Calculated properties

ordered HgSe0.75Te0.25 [R3m] by r2SCAN+SOC => computed band gap 0.0 eV
Ga6AlAsSb6 [Imm2], +1% uniaxial strain along [100], other dimensions held by hybrid DFT (HSE06) => computed band gap 0.9 eV
CaTl2F4 [I4/mmm] by HSEsol => computed band gap 4.9 eV
SnSi7 [Pmm2], at 1 GPa by hybrid DFT (HSE06) => computed band gap 0.8 eV
CuPS3 [P42/mnm] by DFT (PBEsol) => computed band gap 1.1 eV; vs measured: band gap 2.2 eV (298 K, UV-vis diffuse reflectance)
Zn3CdTe2Se2 [Amm2] by DD-r2SCANH+SOC => computed band gap 1.7 eV
Ag2BaSiSe2Te2 [C2] by HSE12s (remark: doubtful) => computed band gap 1.4 eV
GaNiFeMn [Imm2] by r2SCAN+rVV10 => computed band gap 0.0 eV
K2Rb3CsAs2 [P3m1], +2% strain applied along the [0001] axis by MS-PBEl => computed band gap 0.4 eV
SbS [P-3m1], sheared by +2.25% between the [11-20] and [0001] axes by vdW-DF-C09 => computed band gap 0.0 eV
ZnCdMgSe3 [Imm2] by HISS+SOC => computed band gap 2.6 eV
PtGe [P4/nmm] by HSE12s => computed band gap 0.0 eV; vs measured: PtGe (phase not stated): band gap 0 eV (a metal, no gap)
Zn4Si3GeN8 [P1], at 6 GPa by DFT-LDA => computed band gap 3.6 eV
MoW3S4Te4 [P3m1], ε_biax = -3% in the (0001) plane, all other strains zero by DFT (r2SCAN) => computed band gap 0.0 eV
Ga2Al2N3P [Cmm2] by hybrid DFT (HSE06) => computed band gap 0.9 eV
Na3Ba3AsSb2 [P-62m] by DFT-LDA => computed band gap 0.6 eV
Zr2As [I4/mmm], at 16 GPa by SOGGA11 => computed band gap 0.0 eV
TeAsBr [P63mc], lattice parameters set to TeAsCl values by DD-r2SCANH => computed band gap 1.3 eV
TiCdLiNaO4 [I-4], biaxial ε∥ = -1.5%, (001) plane by M08-SO => computed band gap 6.9 eV
MgAs2O6 [C2/m], lattice parameters set to MgV2O6 values by hybrid DFT (HSE06) => computed band gap 3.8 eV
ScGeSe3 [Cmc21], biaxial ε∥ = +0.5%, (010) plane by hybrid DFT (HSE06) => computed band gap 0.0 eV
Pd8Te [I4/mmm], [001] axis strained by +2%, remaining dimensions unchanged by DFT (r2SCAN) => computed band gap 0.0 eV
Zn2CuZr3 [P4/mmm], lattice parameters set to Ti3CuZn2 values by AM05 => computed band gap 0.0 eV
Ga2Lu2P2SbAs [P2] by hybrid DFT (HSE06) => computed band gap 0.0 eV
GaCsTe2 [C2/c] by DFT (PBEsol) => computed band gap 1.3 eV
Li2MgGeS4 [I-4] by B3PW91 => computed band gap 4.4 eV
Ga2Ti3HfN2 [P3m1], lattice parameters set to HfV3Ga2N2 values by optPBE-vdW => computed band gap 0.0 eV
ZrPb [Cmcm] by rev-vdW-DF2 => computed band gap 0.0 eV
GaInCdSe2Te2 [C2], +1.2% strain applied along the [001] axis by r2SCAN+SOC => computed band gap 1.3 eV
Nb4C3 [I4/mmm] by DFT (PBEsol) => computed band gap 0.0 eV
SrMg3SnN4 [Cm], +0.75% biaxial strain in the (001) plane by hybrid DFT (HSE06) => computed band gap 2.1 eV
MgLa2Ca [P4mm], lattice parameters set to CaLa2Zn values by SCAN => computed band gap 0.0 eV